MACE-MPA-0 (machine-learned potential) run on Cu2HgSnTe4 (I-42m), Mn substituting for Hg, 1 in 4 finished: substitution energy = 0.04 eV
r2SCAN run on hexagonal Mo4WN5 (P-6m2) finished: a = 2.859 angstrom, length of lattice vector c = 14.28 angstrom
PBEsol run on monoclinic Hg3MgS2Te2 (Cm) finished: theoretical electronic band gap = 0.00 eV
MACE-MPA-0 (machine-learned potential) run on tetragonal Pt8Ir(110) surface (I4/mmm), 17.6 Å thick finished: surface energy σ = 1.95 J/m²
LDA run on Sb2Se3 (antimony triselenide), sheet finished: CBM effective mass = 0.12 m_e
HSE06 run on TiMo4S8Se2, W substituting for Mo (site 2 of 4) in a sheet, 1 in 8 finished: theoretical max. energy gap near EF = 0.950 eV, theoretical energy of the lowest unoccupied state relative to the highest occupied state = 0.274 eV
vdW-DF3-opt1 run on cubic AlIrZrMg(110) surface (F-43m), 11.3 Å thick (remark: doubtful: it includes the strain energy of another functional's geometry) finished: surface energy σ = 1.76 J/m²
SG4 run on tetragonal V5Ba2O9 (P4/mmm) finished: average DOS within approximately ±0.4 eV of the Fermi level = 0.395 states/eV per atom
PBEsol run on MgPbS2 (R-3m), (11-20) surface, 5.8 Å film finished: CBM depth below vacuum = 4.01 eV
HSE06 run on mitrofanovite Pt3Te4 (R-3m), In substituting for Pt (next to 6 Te), 1 in 12 finished: average DOS within approximately ±0.4 eV of the Fermi level = 0.319 states/eV per atom
HSE12 run on trigonal SnPtY (P31m), tantalum substituting for yttrium (TaY), 1 out of 9 finished: average DOS within approximately ±0.4 eV of the Fermi level = 0.205 states/eV per atom
PBEsol run on Bi2CaF8, (100) film, approximately 8 Å thick, indexed in the ordered unit cell, with Cl on the outermost F sites finished: ionization potential = 5.33 eV
PET-OMat-S+D3(BJ) (machine-learned potential) run on Hf4ZrS4Se6 (Cm), sheet, 2 layers finished: cleavage energy = 0.43 J/m²
LDA run on tetragonal SnCu2Sc2 (P4/mbm) finished: average DOS within approximately ±0.2 eV of the Fermi level = 0.520 states/eV per atom
BEEF-vdW run on CoCu2Al4 (C2/m), Ni substituting for Cu, 1 in 10 finished: average DOS within approximately ±0.4 eV of the Fermi level = 0.545 states/eV per atom
HISS run on MgY2Rh3 (P-3m1) finished: theoretical electronic band gap = 0.00 eV
HISS run on hexagonal Sn3Pd2RuMg3(10-10) surface (P-62m), 6.6 Å thick finished: theoretical electronic band gap = 0.00 eV
SevenNet-0 (machine-learned potential) run on cubic PtW3 (Pm-3n) finished: atomic volume = 16.0 A^3/atom
HSE06 run on rhombohedral Zr4Hf3N7 (R3), neutral vacant zirconium site (VZr) (site 1 of 2), 28-atom cell, chemical potentials of the pure elements (remark: doubtful: it includes the strain energy of another functional's geometry) finished: defect formation enthalpy ΔHf = 2.07 eV
HSE06 run on trigonal Bi2AcLi2K(11-20) surface (P-3m1), 4.9 Å thick finished: average nearest-neighbor distance ⟨dNN⟩ = 3.001 angstrom, film thickness measured between the outermost atomic centers = 4.524 angstrom, minimum distance between any two atoms = 2.797 angstrom
mBEEF run on monoclinic RuLiO3(001) surface (P21/m), 14.2 Å thick (remark: doubtful: it includes the strain energy of another functional's geometry) finished: surface energy σ = 0.74 J/m²
PBEsol run on NiAgCu2 (R3m), (11-20) surface, 7.9 Å film finished: magnetic moment = 0.09 μB per atom
DD-r²SCANH run on wolframite-type magnesium tungstate finished: theoretical max. energy gap near EF = 5.604 eV, theoretical energy of the lowest unoccupied state relative to the highest occupied state = 5.604 eV; vs measured: band gap 4.06 eV (wolframite, monoclinic)
r2SCAN run on Nb6CN2 (P312), O substituting for N (site 2 of 2), 1 in 6 finished: average DOS within approximately ±0.4 eV of the Fermi level = 0.342 states/eV per atom
r2SCAN run on monoclinic NbHf2Te6 (C2/m), sheet, thickness 1 layer finished: average DOS within approximately ±0.2 eV of the Fermi level = 0.465 states/eV per atom
HSE12 run on trigonal Ga2Ir2ScMg(11-20) surface (P-3m1), 6.5 Å thick finished: vacuum work function = 4.44 eV
SOGGA run on monoclinic CuCa2Ge2 (C2/m) (remark: doubtful: it includes the strain energy of another functional's geometry) finished: ΔEf = -0.57 eV per atom
r²SCAN+SOC run on hexagonal La3CSb(10-10) surface (P63/mmc), 18.1 Å thick finished: average DOS within approximately ±0.2 eV of the Fermi level = 1.017 states/eV per atom
r2SCAN run on orthorhombic VCu3S2Te2 (Cmm2), zinc substituting for copper (Zn_Cu) (site 2 of 2), 1 out of 12 finished: total spin magnetic moment of the cell = 1 Bohr magnetons, largest local spin magnetic moment μ_spin = 0.677 Bohr magnetons
PBEsol run on tetragonal RhWMoTi3 (I4/mmm) finished: ΔEf = -0.32 eV per atom
r²SCAN+D3(BJ) run on orthorhombic Pt3Cs2Se4 (Fmmm), bromine substituting for selenium (BrSe), 1 out of 16 finished: theoretical max. energy gap near EF = 0.786 eV, theoretical energy of the lowest unoccupied state relative to the highest occupied state = 0.266 eV
r2SCAN run on orthorhombic Ag5Pt2Ni2 (Immm) finished: average distance d_avg from Pt to the 12 nearest atoms = 2.757 angstrom